With r2SCAN, we obtain for AlSn in P-6m2 (uniaxially strained by -4.5% along [0001]) a density of states within about 0.2 eV of the Fermi energy of 0.352 states/eV per atom and a σ_uniaxial (tensile > 0) of -7.374 GPa.
Calculations on ordered Hg₀.₇₅Zn₀.₂₅S₀.₇₅Se₀.₂₅ in Pm (at the lattice parameters of Cd₃ZnS₃Se) with PBE0 yield a calculated band-gap energy of 1.7 eV.
Calculations on Co₃SSe₂ in P4/nmm (at the lattice parameters of Fe₃SSe₂) with LDA (remark: doubtful) yield a density of states within about 0.4 eV of the Fermi energy of 1.026 states/eV per atom and a spin polarization P close to the Fermi level of 7.44 %.
In the lab, unstrained AgZn (Pm-3m) shows a volume of 15.72 Å³/atom (diffraction). With PBE, we obtain for β′-AgZn (uniaxially strained by +1% along [111]) an atomic volume of 16 Å³/atom.
With rev-vdW-DF2, we obtain for AlBP2 in C2/m a D_calc of 2.738 g/cm³, a mean nearest-neighbor separation of 2.036 angstrom, a lattice parameter a of 24.09 angstrom, a b-axis length of 3.378 angstrom, a c lattice constant of 6.026 angstrom and a lattice angle β of the conventional cell of 99.33 deg.
With vdW-DF-C09, we obtain for ordered Zr₀.₁₂₅Ti₀.₈₇₅N in C2/m ((001)-plane biaxial strain: +1%) a density of states within about 0.4 eV of the Fermi energy of 0.397 states/eV per atom.
Calculations on a sheet of ordered GaTe₀.₅Se₀.₅ (-1% in-plane uniaxial strain perpendicular to the shortest lattice vector) with PBEsol (remark: doubtful) yield an E_vac − E_CBM of 4.1 eV.
With PBE, we obtain for ScGaAlN₃ in Imm2 (remark: without LO-TO splitting) a highest-frequency Γ mode without LO–TO splitting of 617 cm^-1.
With PBEsol, we obtain for InTaN₂O in C2/m (at 6 GPa) (remark: doubtful) an average electron effective mass of 0.37 m₀.
With PBEsol, we obtain for B2 cobalt aluminide in Pm-3m (uniaxially strained by +3% along [111]) (remark: without LO-TO splitting) a highest-frequency Γ mode without LO–TO splitting of 346 cm^-1.
Calculations on Zr₃VO₈ in Pm-3m (at 8 GPa) with PBEsol yield a lattice parameter a of 4.937 angstrom, a D_calc of 6.247 g/cm³, a mean nearest-neighbor separation of 2.104 angstrom, a minimum first-shell distance around V of 2.086 angstrom, a d_max from V to its first coordination shell of 2.086 angstrom and a volumetric change of -2.909 %.
Calculations on HfMn₆Sn₆ in P6/mmm ((0001)-plane biaxial strain: -1.5%) with PET-OMat-S (machine-learned potential) yield an atomic volume of 17 Å³/atom.